Calculated properties

We ran DFT (PBE) on Ba1 O6 Pb1 Ti2 (Imm2) ((001) biaxial strain, ε = -1%) and found that its V/N is 13.1 Å³/atom.
We ran PET-MAD-S 1.6 (machine-learned potential) on Lu2AgTl (Fm-3m) and found that its V/N is 23.5 Å³/atom.
We ran DFT (r2SCAN) on Ba3 O9 Sn1 Ti2 (Cmmm) (-1.2% strain applied along the [100] axis) and found that its V/N is 13.1 Å³/atom.
When Co1 Cu1 Hf4 (C2/m) (-1.5% strain applied along the [010] axis) is calculated with DFT (PBE), the V/N is 18.2 Å³/atom.
When L10 CoFe (P4/mmm) (at 7.5 GPa) is calculated with PET-OMat-S (machine-learned potential), the V/N is 10.7 Å³/atom. Measurements on CoFe (Pm-3m) at ambient pressure find a volume of 11.66 Å³/atom (diffraction).
We ran DFT (PBE) on LuSi2NbO8 (I-4m2) and found that its V/N is 11.1 Å³/atom.
When O6 Pb2 Ti1 Zr1 (P4mm) is calculated with DFT (PBEsol), the V/N is 13.4 Å³/atom.
We ran rev-vdW-DF2 on C1 O1 Pb1 Sn1 (P3m1) and found that its V/N is 19.2 Å³/atom.
When Al3AsSb2 (Imm2) is calculated with PBE+D3(BJ), the V/N is 26.8 Å³/atom.
We ran PET-OMAD-S (machine-learned potential) on Al3 Ga1 N6 Sc2 (P-1) and found that its V/N is 9.5 Å³/atom.
When ilmenite-type MnSnO<sub>3</sub> (R-3) ((0001) biaxial strain, ε = -3%) is calculated with DFT (PBE), the V/N is 12.0 Å³/atom. Experiment gives unstrained MnSnO3 (R-3) a volume of 12.02 Å³/atom (diffraction).
When Al1 Ga2 O6 Sc1 (R3) is calculated with DFT (PBEsol), the V/N is 9.9 Å³/atom.